Computed values

We ran CHGNet 0.3.0 (machine-learned potential) on the (110) surface of AlN (F-43m) (15.5 Å film) and found that its surface energy is 1.64 J/m².

When a 2D sheet of rhombohedral bismuth(III) selenide (N = 2 layers) is calculated with HSE06 hybrid DFT, the calculated band gap is 0.91 eV. In experiments on Bi2Se3 (tetradymite-type layered, R-3m), the optical gap is 0.58 eV (few layers, film, 4 layers, optical absorption).

We ran rVV10 on a 2D sheet of orthorhombic boron arsenide (BAs) (Fmm2, #42) (N = 4 layers) (remark: doubtful) and found that its height between the outermost atoms is 11.71 Å and its mean spacing of the layers is 3.901 Å.

We ran DFT (PBE) on the L10 titanium aluminide(110) surface (6.0 Å thick layer) and found that its surface energy is 1.70 J/m².

We ran DFT (PBEsol) on Ta3AlC2 MAX phase and found that its density of states within about 0.4 eV of the Fermi level is 0.196 states/eV per atom.

We ran MACE-MPA-0+D3(BJ) (machine-learned potential) on In5GaAs6 (Pm) and found that its shear modulus (Hill average) is 21.30 GPa, its Young's modulus (Hill average) is 56.93 GPa and its highest zone-centre vibration of the computed cell is 238.8 cm⁻¹.

When the tetragonal Na5ClBr4(100) surface (I4/mmm, #139) (4.2 Å thick layer) is calculated with DFT (PBE), the ionization potential is 6.20 eV.

When triclinic Cd3Ag2Hg10Te15 (P1, #1) (distant dopant pair) is calculated with r2SCAN+D3(BJ)-ATM, the calculated gap between filled and empty levels is 0.000 eV.

When beta-gallium(II) sulfide is calculated with HSE06@PBE, the calculated smallest direct gap is 2.531 eV. Experimentally, it has a smallest direct gap of 2.92 eV (modulated reflectance at room temperature).

We ran r2SCAN+SOC on tetragonal Zr2Al (I4/mcm, #140) and found that its density of states within about 0.4 eV of the Fermi level is 1.007 states/eV per atom.

When the orthorhombic CaPtGa(010) surface (Pnma, #62) (8.8 Å thick layer) is calculated with PET-OMat-S (machine-learned potential), the surface energy is 0.87 J/m².

We ran DFT (PBEsol) on a Sb dopant on a Te site in a sheet of Y2Te2Se (1 of 14 replaced) (remark: doubtful: the moment doesn't fit the electron count, so bands are partly filled on this k-mesh) and found that its net spin moment of the cell is 0.556 μB and its largest spin moment on one atom is 0.148 μB.

We ran DFT-LDA on monoclinic TlAlBr4 (C2/m, #12) (remark: doubtful: it includes the strain energy of another functional's geometry) and found that its formation energy is -1.23 eV per atom.

We ran MACE-MPA-0+D3(BJ) (machine-learned potential) on the tetragonal CsTlClI(110) surface (P4mm, #99) (17.1 Å thick layer) and found that its surface energy is 0.17 J/m².

We ran DFT (PBEsol) on a neutral B interstitial in B5P3As2 (R3m) (40-atom cell, from the pure elements) and found that its formation energy is 4.87 eV.

We ran DFT (PBE) on a (100)-oriented surface of monoclinic elemental silver (Ag) (C2/m, #12) (10.3 Å thick layer) and found that its mean distance to the nearest neighbour is 2.872 Å, its distance between the film's outermost nuclei is 8.617 Å and its shortest distance between two atoms is 2.860 Å.

We ran optB86b-vdW on the L12 TiZn3(111) surface (13.4 Å thick layer) and found that its density of states within about 0.2 eV of the Fermi level is 0.784 states/eV per atom.

When a 2D sheet of monoclinic BiSbSeTe2 (C2/m, #12) (1-layer-thick film) is calculated with r2SCAN+rVV10 (remark: doubtful: it includes the strain energy of another functional's geometry), the formation energy is -0.21 eV per atom.

We ran DFT (PBEsol) on the hexagonal ZrBeSi(11-20) surface (P63/mmc, #194) (9.3 Å thick layer) and found that its surface energy is 2.55 J/m².

We ran DFT (PBE) on TiNiSi2 (Pmn21) and found that its density of states within about 0.2 eV of the Fermi level is 0.356 states/eV per atom.

When a neutral Sn monovacancy in tetragonal Mg6HgSn (P4/mmm, #123) (32-atom cell, μi = μi(pure element)) is calculated with DFT (PBE) (remark: doubtful), the formation energy is 1.46 eV.

We ran LAK on orthorhombic Au2PbP2 (Cmcm, #63) and found that its calculated band gap is 0.00 eV.

We ran DFT (PBE) on the rock salt zirconium monocarbide(001) surface (9.3 Å thick layer) and found that its work function is 3.94 eV. Experimentally, ZrC (Fm-3m) has a work function of 3.8 eV.

When orthorhombic CoNiB2 (Pmc21, #26) is calculated with PET-OMat-S (machine-learned potential), the bulk modulus is 279 GPa.

When monoclinic In2TeS2 (Cc, #9) is calculated with r2SCAN+SOC, the volume is 30.3 Å³ per atom.

We ran PBE+D3(BJ) on neutral S on the C site in rhombohedral Al2CS (R3m, #160) (28-atom cell, μi = μi(pure element)) (remark: doubtful: it includes the strain energy of another functional's geometry) and found that its formation energy is -0.94 eV.

We ran MACE-MPA-0 (machine-learned potential) on a neutral Mg monovacancy in hexagonal Cs2Mg2Br3I3 (P-6m2, #187) (30-atom cell, μi = μi(pure element)) and found that its formation energy is 4.12 eV.

We ran MACE-MPA-0 (machine-learned potential) on the (101) surface of L10 CoPt (P4/mmm) (10.9 Å film) and found that its surface energy is 1.84 J/m².

We ran DFT (PBEsol) on a (100)-oriented surface of orthorhombic titanium orthosilicate (TiSiO4) (Cmmm, #65) (9.4 Å thick layer) (remark: doubtful: it includes the strain energy of another functional's geometry) and found that its surface energy is 0.92 J/m².

We ran optB88-vdW on WTiO4 (Cmmm) and found that its density of states within about 0.2 eV of the Fermi level is 0.642 states/eV per atom.

We ran PBE+D3(BJ) on a 2D sheet of monoclinic In4Ga2Se5S (Cm, #8) (N = 2 layers) and found that its hole mass (harmonic mean over directions) is 2.554 m_e.

We ran DFT (PBEsol) on rhombohedral CdHgSeTe (R3m, #160) and found that its volume is 31.3 Å³ per atom.